Simulation summary

According to optB88-vdW, PbSn4ZnSe6 (P2/m) has a volume of 28 Å³/atom.

According to PBEsol, ordered AgTaSe2.5S0.5 (Cm) (uniaxial strain ε = -2% along [010]) has a volume of 20 Å³/atom.

Experiment gives CdTe (F-43m) a volume of 34.01 Å³/atom (diffraction). At the r2SCAN level, wurtzite cadmium(II) telluride shows a volume of 35 Å³/atom.

At the PET-OMat-S (machine-learned potential) level, Fe7Si (I4/mmm) shows a volume of 11 Å³/atom.

According to PBEsol, ZnN2O6 (Pa-3) has a volume of 12 Å³/atom.

According to SevenNet-0 (machine-learned potential), Y4CdAuZn2 (Pmm2) (+1.5% biaxial strain in the (100) plane) has a volume of 24 Å³/atom.

At the PET-MAD-S 1.6+D3(BJ) (machine-learned potential) level, ordered WS0.75Se1.25 (Pm) ((001) in-plane biaxial strain of -0.8%) shows a volume of 19 Å³/atom.

In experiments on Zr2Ga3 (Fdd2), the volume is 17.85 Å³/atom (diffraction). According to HSE06, Zr2Ga3 (Cmcm) has a volume of 18 Å³/atom.

According to r2SCAN, Au2Ag2Ga (P4/mbm) (uniaxial strain ε = -1% along [110]) has a volume of 19 Å³/atom.

At the r2SCAN-L level, WRu2Zn (P4/mmm) shows a volume of 14 Å³/atom.

At the r2SCAN+rVV10 level, BiSbSe2Te (P3m1) shows a volume of 30 Å³/atom.

Experimentally, C7H4Cl2O (P21) at ambient pressure has a volume of 12.56 Å³/atom (120 K, diffraction). At the LDA level, C7H4Cl2O (P2_1) (2 GPa) shows a volume of 10 Å³/atom.

According to PBEsol, La3Y2GaO9 (P3m1) has a volume of 14 Å³/atom.

According to r2SCAN+D3(BJ)-ATM, Nb8Au (I4/mmm) has a volume of 18 Å³/atom.

According to r2SCAN+D3(BJ), ordered InSe1.25S0.75 (Cm) (Cm ordered phase, 40% dissimilar pairs) has a volume of 25 Å³/atom.

Experiment gives RbNdS2 (R-3m) a volume of 29.06 Å³/atom (293 K, diffraction). According to PBEsol, RbNdS2 (R-3m) has a volume of 28 Å³/atom.

At the GFN1-xTB (tight binding) level, WMoSSe3 (Pm) (+1.6% uniaxial strain along [010]) (remark: doubtful: it relaxed to a cell whose proportions differ from the given one's by over 8%) shows a volume of 19 Å³/atom.

At the PET-OMat-S (machine-learned potential) level, TiTa5Ge3 (R3) ((0001) in-plane biaxial strain of -0.8%) shows a volume of 18 Å³/atom.

According to PET-MAD-S 1.6 (machine-learned potential), ordered Cd0.125Hg0.375Mg0.5S0.25Se0.75 (Cm) (uniaxial strain ε = -2% along [010]) has a volume of 27 Å³/atom.

According to r2SCAN, Ni2AgCu5 (Pmm2) (uniaxial strain ε = -3% along [100]) has a volume of 12 Å³/atom.

At the optB88-vdW level, Hf3Pt2NiAl3 (P-62m) shows a volume of 17 Å³/atom.

Experimentally, NpCuPO (P4/nmm) has a volume of 14.57 Å³/atom (100 K, diffraction). According to r2SCAN, NpCuPO (P4/nmm) has a volume of 15 Å³/atom.

At the SOGGA level, BaAg2SiSe2Te2 (Fmm2) (+3% uniaxial strain along [001]) shows a volume of 28 Å³/atom.

According to PET-OMAD-S (machine-learned potential), ordered PbS0.25Se0.75 (P4/mmm) has a volume of 28 Å³/atom.